How well do first-principles methods describe Sr2Ti2Sb2OF2 (I4/mmm)?

Lattice constant a: calculated: r²SCAN 4.099 Å; PBE 4.111 Å | experiment: 4.109 Å
Lattice constant c: calculated: r²SCAN 21.07 Å; PBE 21.29 Å | experiment: 20.886 Å
Debye temperature: calculated: r²SCAN 352 K | experiment: 249 K (calorimetric, low-temperature heat capacity fit)